Simulation summary

Calculations on monoclinic NaSbBr2Cl2 (Pm, #6) (ε_biax = +3% in the (100) plane, all other strains zero) with PET-MAD-S 1.6+D3(BJ) (machine-learned potential) yield an energy relative to the unstrained cell of 6.575 meV/atom and a mean in-plane stress, positive in tension of 1.113 GPa.
With GFN1-xTB (tight binding), we obtain for monoclinic Ga6P4AsSb (Cm, #8) an elastic Debye temperature of 323.0 K.
When Si3N4 (P63/m) is measured, the highest zone-centre phonon is 1047 cm⁻¹ (Raman). With GGA-PBEsol, we obtain for γ-Si3N4 (Fd-3m, #227) (remark: without LO-TO splitting) a top optical phonon of 956 cm⁻¹.
Calculations on Mo3Si (Fm-3m) (on the lattice of Fe3Si) with r²SCAN yield a lowest optical phonon at the zone centre (negative if imaginary) of 332.7 cm⁻¹.
Calculations on Si7C (C2/m) (+0.75% biaxial strain in the (001) plane) with r²SCAN yield a calculated band gap of 0.00 eV.
With r²SCAN, we obtain for rhombohedral ordered Ta0.5Nb0.5C (R-3m, #166) a density of states within about 0.2 eV of the Fermi level of 0.324 states/eV per atom and a mean Fermi velocity of 7.495 10⁵ m/s.
Calculations on CuCrS2 (R3m) (+3% biaxial strain in the (0001) plane) with r²SCAN yield a net moment of 0.75 μB per atom.
With MACE-MPA-0 (machine-learned potential), we obtain for Zn6S3SeTe2 (Pmm2) a bulk modulus of 54 GPa.
With GGA-PBE, we obtain for orthorhombic Sr2PdO3 (strontium palladium oxide) (Immm, #71) ((100)-plane biaxial strain: +1.5%) (remark: without LO-TO splitting) a top optical phonon of 536 cm⁻¹.
Calculations on tetragonal Cs2SnPbCl6 (cesium tin lead chloride) (P4/mmm, #123) ((001)-plane biaxial strain: -1%) with GGA-PBEsol yield an energy relative to the unstrained cell of 1.919 meV/atom and a mean in-plane stress, positive in tension of -0.707 GPa.
Calculations on orthorhombic ordered In0.25Al0.75P0.5As0.5 (Pmm2, #25) ((010)-plane biaxial strain: -1.5%) with GGA-PBEsol (remark: without LO-TO splitting) yield a top optical phonon of 432 cm⁻¹.
With GGA-PBEsol, we obtain for a sheet of ZnAl2S4 (zinc aluminum sulfide) a mean in-plane Young's modulus of the sheet of 97.02 N/m.